{"formula": "Na₃SbS₄ (sodium tetrathioantimonate)", "sg": "I-42m", "xc": "DFT (r2SCAN)", "volume [A^3/atom]": 28.7, "experiment": "Na3SbS4 (P-421c): volume 23.39 Å³/atom (diffraction)"}
{"formula": "MnNiRuSi", "sg": "F-43m", "xc": "DFT (r2SCAN)", "theoretical density [g/cm^3]": 8.21, "E_coh [eV per atom]": 5.18, "total DOS at the Fermi energy [per eV per atom]": 0.307}